DFT results

* WSeTe (space group P-6m2, #187), under biaxial strain of +1.5% in the (0001) plane: PBE+D3(BJ) (remark: without LO-TO splitting) highest phonon wavenumber at q = 0 (without LO–TO splitting) 287 1/cm
* rocksalt titanium carbide (space group Fm-3m, #225), +1.5% biaxial (001) strain at constant perpendicular cell length: GFN1-xTB (tight binding) (remark: without LO-TO splitting) highest phonon wavenumber at q = 0 (without LO–TO splitting) 378 1/cm
* CsCl-type ruthenium monosilicide, under biaxial strain of +1% in the (001) plane: PET-OMat-S (machine-learned potential) (remark: without LO-TO splitting) highest phonon wavenumber at q = 0 (without LO–TO splitting) 218 1/cm
* alpha-calcium fluoride, under biaxial strain of -0.5% in the (111) plane: DFT-LDA (remark: without LO-TO splitting) highest phonon wavenumber at q = 0 (without LO–TO splitting) 342 1/cm; vs experiment: unstrained CaF2 (fluorite, Fm-3m): highest zone-centre phonon = 320 cm⁻¹ (Raman spectroscopy)
* indium monoselenide, ultrathin sheet: PET-OMAD-S (machine-learned potential) (remark: without LO-TO splitting) highest phonon wavenumber at q = 0 (without LO–TO splitting) 223 1/cm
* PbAlAsSe (space group P4/mmm): PET-OMat-S (machine-learned potential) (remark: without LO-TO splitting) highest phonon wavenumber at q = 0 (without LO–TO splitting) 180 1/cm
* boron nitride (space group P-6m2, #187), under uniaxial strain of +1% in the [11-20] direction: DFT-LDA (remark: without LO-TO splitting) highest phonon wavenumber at q = 0 (without LO–TO splitting) 1408 1/cm; vs experiment: unstrained BN (hexagonal, P63/mmc): highest zone-centre phonon = 1370 cm⁻¹ (Lorentz oscillator parameters from literature infrared data)
* YLuAl2O6 (space group I-42m, #121), under an applied pressure of 10 GPa: r2SCAN meta-GGA (remark: without LO-TO splitting) highest phonon wavenumber at q = 0 (without LO–TO splitting) 855 1/cm
* L10 iron palladium (space group P4/mmm, #123), under an applied pressure of 7.5 GPa: GGA-PBEsol (remark: without LO-TO splitting) highest phonon wavenumber at q = 0 (without LO–TO splitting) 271 1/cm
* Sb2Te3, sheet, +2% biaxial strain in its plane: PET-OMat-S (machine-learned potential) (remark: without LO-TO splitting) highest phonon wavenumber at q = 0 (without LO–TO splitting) 159 1/cm
* Hf2SSeTe2 (space group C2/m): SevenNet-0 (machine-learned potential) (remark: without LO-TO splitting) highest phonon wavenumber at q = 0 (without LO–TO splitting) 249 1/cm
* RuCo2PtSi8 (space group P4/mmm, #123): SevenNet-l3i5 (machine-learned potential) (remark: doubtful: it relaxed to a cell whose proportions differ from the given one's by over 8%; without LO-TO splitting) highest phonon wavenumber at q = 0 (without LO–TO splitting) 407 1/cm